Simulation summary

Crystal  Symmetry  Functional  V/N [A^3/atom]  expt.
hexagonal CaAlGe  P-6m2, no. 187  r2SCAN+rVV10  22.6  -
monoclinic Li10Hf2MoN8  P21/m, no. 11  DFT-r2SCAN  9.9  -
orthorhombic MgAg2  Cmcm, no. 63  DFT-r2SCAN  17.7  -
ArHfCl3  P63/mmc  r2SCAN+rVV10  27.4  -
rhombohedral Y3H2S2  R-3m, no. 166  DFT-r2SCAN  17.1  -
RhS2  Pa-3  DFT-r2SCAN  15.8  volume = 14.40 Å³/atom (diffraction)
orthorhombic MgNiAl2  Cmcm, no. 63  DFT-r2SCAN  15.6  -
monoclinic CsGaSbBr7  P21/m, no. 11  r2SCAN+rVV10  34.9  -
Na4MgCr3O12  Ia-3  DFT-r2SCAN  12.3  -
hexagonal HgW2PS3  P-6m2, no. 187  DFT-HSE06  26.6  -
orthorhombic Ca2Pd2Ge  Fdd2, no. 43  DFT-r2SCAN  21.4  -
orthorhombic SrAuSF  Cmme, no. 67  r2SCAN+rVV10  19.3  -
monoclinic Tl4SiS4  P21/c, no. 14  r2SCAN+rVV10  26.8  -
NaPa3O8  C2/m  r2SCAN+rVV10  13.0  -
trigonal La4Th  P-3m1, no. 164  DFT-r2SCAN  36.3  -
AgCdVO4  P-421m  DFT-r2SCAN  17.0  AgCdVO4 (Pnma): volume = 13.29 Å³/atom (diffraction)
CuBr2Cl5  P21/m  r2SCAN+rVV10  27.3  -
hexagonal Ti2AlO  P63/mmc, no. 194  DFT-r2SCAN  12.8  -
ClF  P21/c  r2SCAN+rVV10  17.7  -
tetragonal TaNbSn  I4/mmm, no. 139  DFT-r2SCAN  19.9  -
CsZrIBr6  P-1  r2SCAN+rVV10  35.3  -
gamma-NH4Br  P4/nmm  r2SCAN+D4  10.9  volume = 11.70 Å³/atom (diffraction)
NbCrP  Pnma  DFT-PBE  13.6  -
rhombohedral ZnCN2  R-3m, no. 166  DFT-r2SCAN  10.6  ZnCN2 (I-42d): volume = 13.16 Å³/atom (293 K, diffraction)